First-principles data

As measured, unstrained Fe3Si (Fm-3m) has a volume of 11.34 Å³/atom (diffraction). Calculations on D03 Fe₃Si (-1.2% strain applied along the [110] axis) with r²SCAN+rVV10 yield an atomic volume of 11.0 Å³ per atom.